DFT results

NaAcPb2S4 in Fmmm, No. 69 | DFT-PBEsol | volume 25.9 A^3/atom
KAlBiH in P3m1 | PET-OMat-S (machine-learned potential) | formation energy -0.24 eV per atom
trigonal RhSBr in P3m1 | r2SCAN+rVV10 | formation energy -0.70 eV per atom
post-perovskite Al$_{2}$O$_{3}$ | TPSS | calculated E$_{g}$ (direct) 4.801 eV; vs experimental value: Al2O3 (hR10, R-3c): band gap 8.7 eV (ceramic, >99% purity)
NiTiO3 in R3 | vdW-DF2 | net magnetization 0.40 μ_B/atom; vs experimental value: NiTiO3 (R-3): saturation moment per atom 0.446 μB (in a saturating field, 1.5 K, pulsed-field magnetisation)
L12 Fe$_{3}$Ge, uniaxial strain ∥ [001]: -1% | SCAN+rVV10 | net magnetization 1.92 μ_B/atom; vs experimental value: unstrained Fe3Ge (cubic, Pm-3m): saturation moment per atom 1.65 μB
rhombohedral Sc$_{2}$InN in R$\bar{3}$m | SevenNet-0 (machine-learned potential) (remark: without LO-TO splitting) | highest Γ-point phonon frequency 444 cm-1
monoclinic Ti$_{5}$Ir in C2/m | DFT-PBEsol | formation energy -0.35 eV per atom